Calculated properties

| Compound | Symmetry | Case | Method | Remark | Result | experiment |
|---|---|---|---|---|---|---|
| BaLaAuTe3 | #63 | Mn-on-Au substitution (Mn_Au), 1 in 6 | GGA-PBEsol | doubtful: the moment doesn't fit the electron count, so bands are partly filled on this k-mesh | theoretical largest gap near E_F 0.521 eV; theoretical E_gap (HOMO-LUMO) 0.000 eV | - |
| CdZn5S5Se | #8 | neutral Zn-site vacancy (V_Zn) (site 4 of 5), 36-atom cell | GGA-PBEsol | - | theoretical largest gap near E_F 1.526 eV; theoretical E_gap (HOMO-LUMO) 0.000 eV | - |
| MgZn3S4 | #121 | Au-on-Mg substitution (Au_Mg), 1 in 4 | HSE | - | theoretical largest gap near E_F 2.352 eV; theoretical E_gap (HOMO-LUMO) 0.000 eV; largest local spin magnetic moment μ_spin 0.245 μB | Zn0.75Mg0.25S (alloy, P63mc): band gap = 3.95 eV (film, 300 K, optical transmission) |
| Cs2Se2O5 | #1 | Sb-on-Se substitution (Sb_Se) (6-fold site), 1 in 6 | HSE | - | theoretical largest gap near E_F 2.335 eV; theoretical E_gap (HOMO-LUMO) 1.983 eV; total spin moment per cell 1 μB; largest local spin magnetic moment μ_spin 0.293 μB | - |
| K2CdN12 | C2/m | neutral O interstitial, 45-atom cell | HSE | doubtful | theoretical largest gap near E_F 2.018 eV | - |
| BaYCuTe3 | #63 | Zn-on-Cu substitution (Zn_Cu), 16.7% Zn | rev-vdW-DF2 | - | theoretical largest gap near E_F 0.459 eV; theoretical E_gap (HOMO-LUMO) 0.000 eV | - |
| IrP2 | #14 | Fe-on-Ir substitution (Fe_Ir), 1 in 12 | GGA-PBEsol | - | theoretical largest gap near E_F 0.712 eV; theoretical E_gap (HOMO-LUMO) 0.000 eV | undoped IrP2 (arsenopyrite, P21/c): optical gap = 1.0 eV (powder, 295 K, approximate, diffuse reflectance) |
| CsNbCl6 | #166 | Ta-on-Nb substitution (Ta_Nb), 1 in 4 | DFT-LDA | - | theoretical largest gap near E_F 1.996 eV; theoretical E_gap (HOMO-LUMO) 1.996 eV | - |
| Ta2O5 | Cmmm | neutral K interstitial, 28-atom cell | HSE | - | theoretical largest gap near E_F 3.549 eV; theoretical E_gap (HOMO-LUMO) 0.000 eV | undoped Ta2O5 (phase not stated): band gap = 3.9 eV |
| ZrO2 | #137 | Mn-on-Zr substitution (Mn_Zr), 1 in 8 | HSE | - | theoretical largest gap near E_F 3.471 eV; theoretical E_gap (HOMO-LUMO) 3.471 eV; total spin moment per cell 3 μB; largest local spin magnetic moment μ_spin 2.813 μB | undoped ZrO2 (tetragonal, P42/nmc): band gap = 5.8 eV |
| GeSe2 | #122 | - | GGA-PBEsol | - | theoretical largest gap near E_F 1.351 eV; theoretical E_gap (HOMO-LUMO) 1.351 eV | GeSe2 (amorphous): optical gap = 2.2 eV (optical absorption) |
| GaAl6P7 | #146 | neutral interstitial Cu (Cu_i), 28-atom cell | GGA-PBEsol | - | theoretical largest gap near E_F 1.351 eV; theoretical E_gap (HOMO-LUMO) 0.000 eV | - |
| ceria (CeO2) | Fm-3m | neutral O interstitial, 48-atom cell | AK13 | - | theoretical largest gap near E_F 1.869 eV; theoretical E_gap (HOMO-LUMO) 1.869 eV | undoped CeO2 (Fm-3m): band gap = 3.19 eV |
| BaAg2SiSe4 | #121 | Cd-on-Ag substitution (Cd_Ag), 12.5% Cd | TASK | - | theoretical largest gap near E_F 1.009 eV; theoretical E_gap (HOMO-LUMO) 0.000 eV | undoped BaAg2SiSe4 (tetragonal, I-42m): band gap = 1.83 eV |
| Cu2CdSiSSe3 | #8 | Te-on-S substitution (Te_S), 1 in 4 | HSE | - | theoretical largest gap near E_F 1.468 eV; theoretical E_gap (HOMO-LUMO) 1.468 eV | - |
| KZnSb | #187 | - | r²SCAN+rVV10 | - | theoretical largest gap near E_F 0.881 eV; theoretical E_gap (HOMO-LUMO) 0.881 eV | - |
| Cd3ZnS3Se | Amm2 | neutral S-on-Se antisite, 32-atom cell | r²SCANh | - | theoretical largest gap near E_F 1.938 eV; theoretical E_gap (HOMO-LUMO) 1.938 eV | - |
| orthorhombic ZnSiN2 | - | Mn-on-Zn substitution (Mn_Zn), 1 in 8 | r²SCAN+rVV10 | - | theoretical largest gap near E_F 2.744 eV; theoretical E_gap (HOMO-LUMO) 2.744 eV | - |
| ScO | #166 | Ta-on-Sc substitution (Ta_Sc) (6-fold site), 3.85% Ta | r²SCAN0+SOC | - | theoretical largest gap near E_F 0.787 eV; theoretical E_gap (HOMO-LUMO) 0.787 eV | - |
| W3MoS8 | P-6m2 | neutral W-on-Mo antisite, 48-atom cell | r²SCAN+D3(BJ) | - | theoretical largest gap near E_F 0.983 eV; theoretical E_gap (HOMO-LUMO) 0.983 eV | Mo0.25W0.75S2 (alloy, P63/mmc): optical gap = 1.9 eV (1 layer, reflectance contrast at room temperature) |
| In3Ga2P4Sb | #1 | neutral Ga-on-In antisite defect (Ga_In) (site 1 of 3), 40-atom cell | r²SCAN | - | theoretical largest gap near E_F 0.691 eV; theoretical E_gap (HOMO-LUMO) 0.691 eV | - |
| Ba2SrS3 | #164 | - | HSE | - | theoretical largest gap near E_F 3.181 eV; theoretical E_gap (HOMO-LUMO) 3.181 eV | - |
| HfZr3O8 | #121 | neutral Zr-on-Hf antisite defect (Zr_Hf), 48-atom cell | DFT-LDA | - | theoretical largest gap near E_F 3.974 eV; theoretical E_gap (HOMO-LUMO) 3.974 eV | - |
| palmierite-type Sr3V2O8 | - | - | SCAN+rVV10 | - | theoretical largest gap near E_F 4.085 eV; theoretical E_gap (HOMO-LUMO) 4.085 eV | band gap = 3.45 eV (powder, 295 K, UV-visible diffuse reflectance) |
| In2SSe2 | I41md | Cd substituting for In, 1 in 12 | HSE | doubtful | theoretical largest gap near E_F 2.046 eV | - |
| palmierite-type Ba3Nb2O8 | - | - | HISS | - | theoretical largest gap near E_F 6.965 eV; theoretical E_gap (HOMO-LUMO) 6.965 eV | - |
| BaSrHgSn | #216 | - | SCAN0 | - | theoretical largest gap near E_F 1.109 eV; theoretical E_gap (HOMO-LUMO) 1.109 eV | - |
| NaFeO2 | Pc | - | HSE | - | theoretical largest gap near E_F 4.641 eV; theoretical E_gap (HOMO-LUMO) 4.641 eV; largest local spin magnetic moment μ_spin 3.885 μB | NaFeO2 (β, Pna21): ordered moment = 4.2 μB (for Fe, 290 K) |
| Rb2BaO2 | #12 | N-on-O substitution (N_O), 1 in 14 | HISS | doubtful: the moment doesn't fit the electron count, so bands are partly filled on this k-mesh | theoretical largest gap near E_F 0.826 eV; theoretical E_gap (HOMO-LUMO) 0.000 eV; total spin moment per cell 2 μB; largest local spin magnetic moment μ_spin 1.749 μB | - |
| In2Al4P5Sb | #156 | neutral P-on-In antisite defect (P_In) (next to 4 P), 36-atom cell | TASK | - | theoretical largest gap near E_F 0.350 eV; theoretical E_gap (HOMO-LUMO) 0.350 eV | - |
| CdP2 | Pna21 | Ti substituting for Cd, 1 in 8 | r²SCAN+rVV10 | - | theoretical largest gap near E_F 0.587 eV; theoretical E_gap (HOMO-LUMO) 0.587 eV | undoped CdP2 (phase not stated): band gap = 1.93 eV (approximate) |
| β-HgB4O7 | - | neutral Hg-site vacancy (V_Hg), 48-atom cell | DFT-LDA | - | theoretical largest gap near E_F 4.136 eV; theoretical E_gap (HOMO-LUMO) 0.076 eV | - |